First-principles data

r2SCAN run on SnW₃O₉ (P6/mmm) finished: volume = 14 Å³/atom
HSE06 run on ordered Sn₀.₁₂₅Ge₀.₈₇₅B₃ (Cm) finished: volume = 11 Å³/atom
r2SCAN run on Pd₈Ge (I4/mmm) finished: volume = 15 Å³/atom
r²SCAN+rVV10 run on Si₅O₉(C₂O₄) (C2) finished: volume = 22 Å³/atom
r²SCAN+U run on LiNi₃O₄ (Pm-3m) finished: volume = 9 Å³/atom
HSE06+D3 run on In₂Al₃BiSb₄ (R3m) finished: volume = 31 Å³/atom
r2SCAN run on Hf₃Ti₂SnB₈ (P-6m2) finished: volume = 11 Å³/atom
r2SCAN run on Ag2ZnSiTe4 (I-4) finished: volume = 30 Å³/atom
r2SCAN run on NdCoC₂ (Amm2) finished: volume = 13 Å³/atom
r²SCAN+rVV10 run on CdHfN₂ (R-3m) finished: volume = 13 Å³/atom
r²SCAN+rVV10 run on BaSrPH (P2₁/c) finished: volume = 27 Å³/atom
r2SCAN run on Th₂FeB₁₀ (Pbam) finished: volume = 10 Å³/atom [measured: volume 10.19 Å³/atom (diffraction)]
r²SCAN+U run on Co₂Al₂GeO₈ (C2/m) finished: volume = 10 Å³/atom
r2SCAN run on PdS₂ (Pnnm) finished: volume = 18 Å³/atom [measured: PdS2 (Pbca): volume 18.99 Å³/atom (diffraction)]
r²SCAN+U run on Ni3MnO6 (R3) finished: volume = 9 Å³/atom
r2SCAN run on Tl₂MgNiAl₁₄F₄₈ (R3m) finished: volume = 14 Å³/atom
HSE06+D3 run on W5Te2Se2S6 (P-6) finished: volume = 19 Å³/atom
r2SCAN run on Ni₁₄O₁₅ (I4/m) finished: volume = 9 Å³/atom
r2SCAN run on CoRhSe3 (Pna21) finished: volume = 17 Å³/atom
r²SCAN+rVV10 run on Ba₆CoSc₂Ta₃O₁₈ (P-3m1) finished: volume = 13 Å³/atom
r²SCAN+rVV10 run on BaIn2SnTe4 (P-421c) finished: volume = 34 Å³/atom
HSE06 run on BaB₂C₈ (Cc) finished: volume = 13 Å³/atom
r2SCAN run on Ag₃Ge₅As₂P₄ (I-42m) finished: volume = 21 Å³/atom
r²SCAN+U run on Bi₂Ni₂O₇ (R-3m) finished: volume = 12 Å³/atom
HSE06+D3 run on LiTiO(AsO₄) (Cmme) finished: volume = 11 Å³/atom
r2SCAN run on Rb₄CaP (P4/nmm) finished: volume = 61 Å³/atom
r²SCAN+rVV10 run on MgGe4Se5 (R-3m) finished: volume = 22 Å³/atom
r2SCAN run on BiMgSbO6 (P42nm) finished: volume = 12 Å³/atom
r2SCAN run on Sr4TiMo3O12 (P4/mmm) finished: volume = 12 Å³/atom
r2SCAN run on TlBaLaSc₂Se₂S₄ (Cc) finished: volume = 26 Å³/atom
r2SCAN run on HfAl₄C₄ (P6₃mc) finished: volume = 12 Å³/atom
r²SCAN+rVV10 run on Sb₂Te (P-3m1) finished: volume = 30 Å³/atom